At the PET-OMat-S (machine-learned potential) level, lead diselenide [Fd-3m, No. 227] shows a cell volume per atom of 30 Å³ per atom.
At the BEEF-vdW level, Al5AgNbTi [P4/mmm, No. 123] shows a cell volume per atom of 17 Å³ per atom.
At the MS0 level, ZnPt3V2 [P4/mmm, No. 123] (+1.5% uniaxial strain along [001]) shows a cell volume per atom of 14 Å³ per atom.
At the r²SCAN+SOC level, SnIrRuMg [F-43m, No. 216] shows a cell volume per atom of 16 Å³ per atom.
According to GGA-PBEsol, Pd2MgCa2 [Immm, No. 71] (+2.4% biaxial strain in the (001) plane) has a cell volume per atom of 23 Å³ per atom.
According to PET-MAD-S 1.6 (machine-learned potential), MgTe [P42/mnm] (at 0.5 GPa) has a cell volume per atom of 35 Å³ per atom. Experimentally, MgTe (P63mc) at ambient pressure has a volume of 33.00 Å³/atom (diffraction).
According to GGA-PBEsol, TaAl2W3 [P4/mmm] has a cell volume per atom of 16 Å³ per atom.
According to PET-MAD-S 1.6+D3(BJ) (machine-learned potential), lutetium oxide bromide [P4/nmm, No. 129] has a cell volume per atom of 19 Å³ per atom. Measurements on it find a volume of 19.73 Å³/atom (293 K, diffraction).
At the optB88-vdW level, Al3Ag2Sr [P6/mmm, No. 191] shows a cell volume per atom of 21 Å³ per atom.
According to GGA-PBEsol, ordered BaS0.25Se0.75 [Cmmm, No. 65] has a cell volume per atom of 34 Å³ per atom.
At the LDA level, Zn2AgRu [P4/mmm, No. 123] shows a cell volume per atom of 13 Å³ per atom.
According to GGA-PBEsol, ordered Mg0.5Zn0.5O [P63mc, No. 186] has a cell volume per atom of 12 Å³ per atom.
According to rev-vdW-DF2, SnHfS3Se [Cm, No. 8] has a cell volume per atom of 23 Å³ per atom.
At the MACE-MPA-0 (machine-learned potential) level, PbPd5 [R32, No. 155] shows a cell volume per atom of 17 Å³ per atom.
At the HSE level, ordered AgAuSe0.5S0.5 [Pm, No. 6] shows a cell volume per atom of 26 Å³ per atom.
According to GGA-PBEsol, ZnBa [Pm-3m, No. 221] has a cell volume per atom of 32 Å³ per atom.
According to GGA-PBEsol, Ru2GeGa [P4/mmm, No. 123] has a cell volume per atom of 13 Å³ per atom.
According to GGA-PBEsol, ordered Cd0.75Zn0.25Te0.75S0.25 [Pmm2, No. 25] (-2% uniaxial strain along [001]) has a cell volume per atom of 30 Å³ per atom.
At the r²SCAN level, Al2NP [P3m1, No. 156] (at 7.5 GPa) shows a cell volume per atom of 14 Å³ per atom.
According to r²SCAN+SOC, MoO3 [P63] (+2.4% biaxial strain in the (10-10) plane) has a cell volume per atom of 13 Å³ per atom. As measured, unstrained MoO3 (Pnma) has a volume of 12.68 Å³/atom (293 K, diffraction).
According to GGA-PBEsol, lonsdaleite germanium (-1% uniaxial strain along [1-100]) has a cell volume per atom of 23 Å³ per atom. In experiments on unstrained Ge (Fd-3m), the volume is 22.64 Å³/atom (298 K, diffraction).
At the TM level, InAuHf [P4/nmm, No. 129] shows a cell volume per atom of 20 Å³ per atom.
At the HSE level, η-Sn4Au [Ccce, No. 68] (-3% uniaxial strain along [100]) shows a cell volume per atom of 25 Å³ per atom. In the lab, unstrained Sn4Au (Aea2) shows a volume of 24.84 Å³/atom (diffraction).
At the vdW-DF2 level, Ag3Pt [Pm-3m, No. 221] shows a cell volume per atom of 19 Å³ per atom.
At the r²SCAN level, Al6NbZr [C2/m, No. 12] shows a cell volume per atom of 17 Å³ per atom.
At the r²SCAN+D3(BJ) level, Ga5InP3Sb3 [P3m1, No. 156] (at 2 GPa) shows a cell volume per atom of 24 Å³ per atom.
According to AM05, IrMnTaTi [F-43m, No. 216] has a cell volume per atom of 14 Å³ per atom.
According to vdW-DF3-opt1, Ti2GaO [R3m] has a cell volume per atom of 13 Å³ per atom.
At the PET-OMAD-S (machine-learned potential) level, TeO3 [R-3c] shows a cell volume per atom of 12 Å³ per atom. When TeO3 (R-3c) is measured, the volume is 11.27 Å³/atom (diffraction).
According to LDA, YLaMg4 [F-43m, No. 216] has a cell volume per atom of 25 Å³ per atom.
According to r²SCAN, HfMgBaSe4 [P4/nbm, No. 125] has a cell volume per atom of 32 Å³ per atom.
According to mBEEF, HfSH2 [R3m, No. 160] has a cell volume per atom of 11 Å³ per atom.